Calculated properties

G0W0 from PBE gives InP2Se6Tl (P-1) (on the r2SCAN+rVV10 structure) a calculated band gap of 2.3 eV.

In experiments on As2O3 (P21/c), the band gap is 4.0 eV (monoclinic). HISS gives claudetite I (As2O3) (on the r2SCAN+rVV10 structure) a calculated band gap of 5.6 eV.

Experiment gives TlPbI3 (Cmcm) a band gap of 2.23 eV (powder, 295 K, diffuse reflectance). DD-r2SCANH with spin-orbit coupling predicts that TlPbI3 (Cmcm) (on the r2SCAN+rVV10 structure) has a calculated band gap of 2.4 eV.

In experiments on Bi2Se3 (R-3m), the band gap is 0.27 eV (tetradymite, 298 K). r²SCAN gives rhombohedral Bi2Se3 (R-3m) a calculated band gap of 0.8 eV.

revPBE predicts that B1 FeO has a calculated band gap of 0.0 eV.

In the lab, CuS4V2 (Fd-3m) shows a band gap of 0 eV (spinel, a metal, no gap). HSEsol predicts that thiospinel CuS4V2 has a calculated band gap of 0.0 eV.

In experiments on LuPrSe3 (Cmcm), the optical gap is 1.56 eV (at an unstated temperature, by diffuse reflectance). mBJ predicts that LuPrSe3 (Cmcm) (on the r2SCAN+rVV10 structure) (remark: 4f levels left out) has a calculated band gap of 1.0 eV.

Experiment gives P2Se6Sn2 (P21/c) a band gap of 1.73 eV (single crystal). HSE06, corrected for spin-orbit coupling gives P2Se6Sn2 (P21/c) a calculated band gap of 1.9 eV.

HSE predicts that Ba2TiGe2O8 (Cmm2) has a calculated band gap of 5.6 eV.

PBE0 predicts that rhombohedral AgO3Ta (R3c) has a calculated band gap of 4.3 eV.

optB86b-vdW gives NH4Cl (P-43m) a calculated band gap of 5.1 eV.

Experiment gives CsSe3YZn (Cmcm) a band gap of 2.29 eV (orthorhombic, single crystal, (001) face). HSE06 with spin-orbit coupling gives CsSe3YZn (Cmcm) (on the r2SCAN+rVV10 structure) a calculated band gap of 3.0 eV.

LDA predicts that CaCuO7P2 (P21/c) has a calculated band gap of 0.8 eV.

As measured, B3Ba5FO9 (Pnma) has an optical gap of 5.3 eV (orthorhombic, Sr5(BO3)3F type, single crystal, 300 K, optical absorption). B3LYP gives B3Ba5FO9 (Pnma) a calculated band gap of 5.8 eV.

QSGW predicts that red bronze KMo3O9 (on the r2SCAN structure) has a calculated band gap of 1.6 eV.

When Ba8S15Sn4 (Pca21) is measured, the band gap is 2.31 eV (orthorhombic). PBE0 predicts that Ba8S15Sn4 (Pca21) (on the r2SCAN+rVV10 structure) has a calculated band gap of 3.5 eV.